Simulation summary

Calculations on Ba_i^0 in Ba2As2Se5 (space group P21, No. 4) (cell size N_atoms = 36) with LDA yield a theoretical widest gap near the Fermi level of 0.778 eV and a theoretical gap between filled and empty levels of 0.000 eV. In the lab, undoped Ba2As2Se5 (monoclinic Ba2As2Se5 type, P21) shows a band gap of 1.45 eV (powder, diffuse reflectance).
Calculations on CuAu-ordered Al0.5In0.5As (biaxially strained by +2.4% in the ordered crystal's own (001) plane) with PBE yield a theoretical widest gap near the Fermi level of 0.642 eV and a theoretical gap between filled and empty levels of 0.642 eV.
With PBEsol, we obtain for a neutral O vacancy (site 2 of 4) in Mg4HfTiO8 (space group P2221) (28-atom cell) a theoretical widest gap near the Fermi level of 2.490 eV and a theoretical gap between filled and empty levels of 0.718 eV.
With LDA, we obtain for Sn_Al in cesium aluminate (CsAlO2) (space group Fd-3m, No. 227) (on 1 of 8 sublattice sites) a theoretical widest gap near the Fermi level of 2.731 eV and a theoretical gap between filled and empty levels of 0.000 eV.
Calculations on I_Te (next to 2 Ga) in AlGaS2Te (space group Imm2, No. 44) (on 1 of 6 sublattice sites) with r2SCAN yield a theoretical widest gap near the Fermi level of 1.659 eV and a theoretical gap between filled and empty levels of 0.315 eV.
Calculations on N substituting for O (site 1 of 2) in TiO2 (space group Imma) (under +3% of biaxial strain in the (100) plane, 12.5% N) with LDA yield a theoretical widest gap near the Fermi level of 0.814 eV and a theoretical gap between filled and empty levels of 0.000 eV. In the lab, undoped TiO2 (tetragonal) shows a band gap of 3.05 eV.
With HSE06@PBE, we obtain for ordered Sn0.5Si0.5O2 (space group P21, No. 4) a theoretical widest gap near the Fermi level of 4.964 eV and a theoretical gap between filled and empty levels of 4.964 eV.
With HSE06, we obtain for cubic cesium cadmium bromide a theoretical widest gap near the Fermi level of 1.911 eV and a theoretical gap between filled and empty levels of 1.911 eV. As measured, CsCdBr3 (P63/mmc) has an optical gap of 4.1 eV (experimental value quoted from earlier work).
With PBE, we obtain for Ge5Si3 (space group P3m1) a theoretical widest gap near the Fermi level of 0.339 eV and a theoretical gap between filled and empty levels of 0.339 eV.
Calculations on rutile-type silica with revPBE+D3(BJ) yield a theoretical widest gap near the Fermi level of 5.293 eV and a theoretical gap between filled and empty levels of 5.293 eV. In the lab, SiO2 (P42/mnm) shows an optical gap of 8.75 eV (single crystal, 290 K, optical absorption threshold).
Calculations on ordered Al1.5Ga0.5O3 (space group Cm, No. 8) with HSE06@PBE yield a theoretical widest gap near the Fermi level of 5.455 eV and a theoretical gap between filled and empty levels of 5.455 eV. Experimentally, Al1.5Ga0.5O3 (alloy, R-3c) has a band gap of 7.88 eV (film, XPS energy-loss onset).
With PBE+D3, we obtain for Cl_Te in Li5GaN2Te (space group P4/mmm, No. 123) (on 1 of 4 sublattice sites) a theoretical widest gap near the Fermi level of 0.390 eV and a theoretical gap between filled and empty levels of 0.000 eV.
Calculations on Ge_Al in layered hexagonal aluminum nitride (on 1 of 16 sublattice sites) with PBEsol yield a theoretical widest gap near the Fermi level of 1.672 eV and a theoretical gap between filled and empty levels of 0.000 eV. Experimentally, undoped AlN (hexagonal, P63mc) has a band gap of 6.0 eV.
With HSE06@PBE, we obtain for zinc silicate (Zn2SiO4) (space group I-42d, No. 122) a theoretical widest gap near the Fermi level of 4.479 eV and a theoretical gap between filled and empty levels of 4.479 eV. In experiments on Zn2SiO4 (willemite, R-3), the band gap is 5.4 eV.
Calculations on Rb substituting for Ba (site 1 of 3) in Ba5SrO6 (space group C2/m) (1 in 10) with HSE06 (remark: doubtful: the cells may be in different spin or electronic states, so their differences needn't come from the stated change) yield a theoretical widest gap near the Fermi level of 3.365 eV, a net spin moment of the cell of 1 μB and a largest spin moment on one atom of 0.178 μB.
Calculations on ordered Ge0.5Si0.5O2 (space group Cmmm, No. 65) with HSE06@PBE yield a theoretical widest gap near the Fermi level of 5.187 eV and a theoretical gap between filled and empty levels of 5.187 eV.
With HSE06, we obtain for YScTa2O8 (space group P2) a theoretical widest gap near the Fermi level of 5.798 eV and a theoretical gap between filled and empty levels of 5.798 eV.
With optB88-vdW, we obtain for Al substituting for Mo in WMoS4 (space group Pmmn) (25% Al) a theoretical widest gap near the Fermi level of 0.541 eV and a theoretical gap between filled and empty levels of 0.000 eV. Measurements on undoped WMoS4 (alloy, P63/mmc) find a band gap of 1.4 eV (photoluminescence at ambient conditions).
With r²SCANh, we obtain for Fe_Ga (site 3 of 5) in ordered GaP0.2As0.8 (space group R3m, No. 160) (on 1 of 15 sublattice sites) (remark: doubtful: the moment doesn't fit the electron count, so bands are partly filled on this k-mesh) a theoretical widest gap near the Fermi level of 0.222 eV, a theoretical gap between filled and empty levels of 0.000 eV, a net spin moment of the cell of 4 μB and a largest spin moment on one atom of 3.342 μB. In the lab, undoped GaP0.2As0.8 (alloy, F-43m) shows a band gap of 1.65 eV (300 K, direct, electroreflectance).
Calculations on rutile MgF2 (space group P42/mnm) with HSE06 yield a theoretical widest gap near the Fermi level of 9.401 eV and a theoretical gap between filled and empty levels of 9.401 eV. Measurements on it find a band gap of 12.2 eV.
Calculations on Al_In^0 in ordered In0.5Al0.5N (space group I-42d, No. 122) (cell size N_atoms = 32) with PBE0 yield a theoretical widest gap near the Fermi level of 3.357 eV and a theoretical gap between filled and empty levels of 3.357 eV. When In0.5Al0.5N (alloy, wurtzite, P63mc) is measured, the optical gap is 2.56 eV (film, sputtered on sapphire, degenerate n-type 10^20-10^21 cm-3, Burstein-Moss shifted).
With HSE06+D3(BJ), we obtain for O_i^0 in ordered Sn1.5Ge1.5N4 (space group R3, No. 146) (cell size N_atoms = 28) a theoretical widest gap near the Fermi level of 2.141 eV and a theoretical gap between filled and empty levels of 2.141 eV.
Calculations on Y_Mg in MgZn2O3 (space group I-4m2, No. 119) (on 1 of 5 sublattice sites) with PBEsol yield a theoretical widest gap near the Fermi level of 1.336 eV and a theoretical gap between filled and empty levels of 0.000 eV. Measurements on MgZn2O3 (alloy, P63mc) find a band gap of 3.99 eV (film, optical transmission).
Calculations on W3S4Se2 (space group Cm, No. 8) with r²SCAN0 yield a theoretical widest gap near the Fermi level of 2.313 eV and a theoretical gap between filled and empty levels of 2.313 eV.